DFT results

formula; symmetry; case; method; remark; result; experiment
trigonal CaScAu2Pb2; P-3m1; -; HSE06; -; wavenumber of the lowest-lying optical phonon at the Brillouin zone centre (negative if imaginary) 43.17 1/cm; -
tetragonal Hf3Te2; I4/mmm; uniaxially strained by +4.5% along [100]; SCAN+rVV10; -; volume 24.9 Å³ per atom; -
monoclinic Sn2STeSe2; Cm; -; r2SCAN+D3(BJ); -; volume 34.4 Å³ per atom; -
trigonal TiSi2C3; P3m1; -; SCAN; doubtful; average electron effective mass 1.14 m_e; -
tetragonal CaCu4Zn2; I4/mmm; using the CaAg4Zn2 cell parameters; PBEsol; -; calculated E_g 0.00 eV; -
rhombohedral InGa3N2As2; R3m; -; r2SCAN; -; density of states N(E) averaged over approximately E_F ± 0.2 eV 0.173 states/eV per atom; -
rhombohedral In3GaSe2S2; R3m; uniaxially strained by +1.5% along [11-20]; r2SCAN+D3(BJ); -; "lattice parameter along the a axis 3.877 angstrom; c-axis lattice parameter 49.01 angstrom; ρ_calc 4.920 g/cm3; average distance from each atom to its closest neighbor 2.537 angstrom; minimum first-shell distance around In 2.522 angstrom; distance from indium to the furthest atom in its first coordination sphere 2.785 angstrom"; -
tetragonal MgNa2SnTe4; I-4; -; r2SCAN; doubtful: it relaxed to a cell whose proportions differ from the given one's by over 8%; average electron effective mass 0.79 m_e; -
rhombohedral Sr3VPO8; R3m; external pressure of 5 GPa; PET-OMAD-S (machine-learned potential); -; volume 12.6 Å³ per atom; -
trigonal Li2BaCaSb2; P-3m1; -; HSEsol+SOC; -; calculated E_g^dir 1.113 eV; -
cubic zinc peroxide; Pa-3; biaxially strained by +2% in the (001) plane; PET-OMat-S (machine-learned potential); -; volume 10.4 Å³ per atom; -
hexagonal aluminum oxide; P6_3/mmc; external pressure of 8 GPa; PBEsol; -; calculated E_g 4.54 eV; Al2O3 (phase not stated) at ambient pressure: band gap = 8.8 eV (direct)
monoclinic SrPbCdO2Cl2; Cm; -; PBEsol; -; calculated E_g 2.84 eV; -
BaO3; Aea2; -; AM05; -; average electron effective mass 1.33 m_e; -
Cu10InSn; C2/m; -2.4% biaxial strain in the (010) plane; r2SCAN; without LO-TO splitting; highest phonon wavenumber at q = 0 (without LO–TO splitting) 252 1/cm; -
orthorhombic ordered Mg0.875Hg0.125O; Pmmm; -; PBEsol; -; static dielectric constant κ 14.8; -
triclinic KYIn2I5Cl; P1; -; HSE06; -; calculated E_g 3.48 eV; -
tetragonal Zn4BiTeSBr; I-4m2; -; rVV10; -; calculated E_g 0.00 eV; -
tetragonal LaAgSb2; P4/nmm; -; BLYP; -; density of states N(E) averaged over approximately E_F ± 0.2 eV 0.272 states/eV per atom; -
tetragonal TiTa2Ru3; P4/mmm; -; LDA; -; density of states N(E) averaged over approximately E_F ± 0.2 eV 0.922 states/eV per atom; -
Zr5Cd; Cmmm; -; r2SCAN; -; volume 22.6 Å³ per atom; -
trigonal CaInVF6; P312; uniaxially strained by -1.5% along [0001]; PBEsol; -; total magnetic moment per atom 0.22 μB per atom; -
Sc2RuPt; P4/mmm; +1% biaxial strain in the (100) plane; PBEsol; -; volume 16.7 Å³ per atom; -
tetradymite-type Bi2Te2Se; -; -; HSE06+D3(BJ); without LO-TO splitting; highest phonon wavenumber at q = 0 (without LO–TO splitting) 162 1/cm; highest zone-centre phonon = 155 cm⁻¹ (at 10 K, by Raman scattering, on a single crystal)